[SevenNet-0 (machine-learned potential)] monoclinic Ca5Te3SSe (Cm): cell volume per atom = 30 Å^3/atom
[DFT (PBEsol)] MoBiAs (Cmc21): density of states within about 0.2 eV of the Fermi energy = 0.599 states/eV per atom
[DFT (r2SCAN)] cubic HfZr3CN3 (Pm-3m): formation energy from the elements = -1.7 eV per atom
[DFT (r2SCAN)] antiperovskite Sc3InN, -3% uniaxial strain along [111], other dimensions held (remark: without LO-TO splitting): top zone-centre optical mode = 505 cm-1
[DFT (r2SCAN)] tetragonal ScTi5Ru2Al4 (I4mm): formation energy from the elements = -0.5 eV per atom
[DFT (r2SCAN)] InAl3As3Sb (P3m1): lattice parameter along the a axis = 4.167 Å, unit-cell parameter c = 13.74 Å, mass density = 4.358 g/cc, avg. NN distance rNN = 2.513 Å
[DFT (PBEsol)] monoclinic MgGaScSe2Te2 (C2): effective mass of electrons = 0.51 m_0
[DFT (PBEsol)] cubic Cu3Ti (Fm-3m): formation energy from the elements = -0.1 eV per atom
[hybrid DFT (HSE06)] hexagonal Ga2S3, +2% biaxial strain in the (0001) plane, other dimensions held: computed band gap Eg = 2.9 eV [lab value: unstrained Ga2S3 (Cc): band gap = 3.2 eV]
[DFT (r2SCAN)] tetragonal BeSnP2 (I-42d) (remark: without LO-TO splitting): top zone-centre optical mode = 569 cm-1
[SCAN] orthorhombic AlGa3N2AsSb (Pmm2): computed band gap Eg = 0.0 eV
[HISS] monoclinic Al2Se3 (Cc), +2% biaxial strain in the (001) plane: computed smallest direct gap = 3.441 eV, ΔE vs. the undeformed cell = 3.595 meV atom⁻¹, mean biaxial stress (tension positive) = 1.082 GPa [lab value: unstrained Al2Se3 (Cc): band gap = 3.1 eV]
[PET-OMAD-S (machine-learned potential)] SrMgAg5 (I-4m2), -0.75% uniaxial strain along [001]: frequency of the lowest Γ-point optical mode (negative values denote imaginary frequencies) = 62.57 cm-1
[DFT (PBEsol)] Be4HgS5 (R3m): effective mass of electrons = 0.46 m_0
[PET-OMat-S (machine-learned potential)] cubic AgGa7 (Fm-3m): formation energy from the elements = 0.0 eV per atom
[SevenNet-l3i5 (machine-learned potential)] rhombohedral Sc2Mn3Ir (R-3m): formation energy from the elements = -0.4 eV per atom